formula; space group; functional; volume [Å³/atom]; observed
Na2CN2; C2/m; r²SCAN; 12.8; -
Sr2SnO4; P42/ncm; HSE06; 14.8; -
RhBO3; R-3c; r²SCAN; 9.0; -
NaCuMg3V3O12; C2/c; r2SCAN+U; 11.9; -
BaMg6Hg4; P-6m2; r²SCAN; 23.8; -
La2Co17; R-3m; r²SCAN; 13.2; -
Sc2InN; P63/mmc; r²SCAN; 17.1; -
fcc ScH2; -; r²SCAN; 9.0; volume = 9.12 Å³/atom (diffraction)
Ba2Ru3O10; C2/m; r²SCAN; 13.0; -
LuNbO4; P4/mmm; r²SCAN; 10.8; -
Na2Mn2S3; C2/c; r²SCAN; 21.1; -
LiNiSbO4; Imma; r2SCAN+rVV10; 11.0; -
Ru3Al2Si; Cmmm; r²SCAN; 12.9; -
Ca3AlN3; P21/c; r²SCAN; 14.5; -
KPN2; I-42d; r²SCAN; 12.4; -
OsO2; P42/mnm; r²SCAN; 10.6; volume = 10.75 Å³/atom (diffraction)
Co3Al2Si; P4/mmm; GGA-PBEsol; 11.0; -
LiAlSe2; I-42d; r²SCAN; 23.2; -
wurtzite InP; -; r2SCAN+rVV10; 25.5; InP (F-43m): volume = 25.27 Å³/atom (diffraction)
Na2PdH4; I4/mmm; r2SCANh; 12.9; -
Th2Ni2Pd; P4/mbm; r²SCAN; 19.8; -
Ba2CaRh; Immm; r²SCAN; 43.3; -
Zn4CoO5; P3m1; r2SCAN+U; 11.8; -
NdMg2RuO6; Pc; r²SCAN; 11.2; -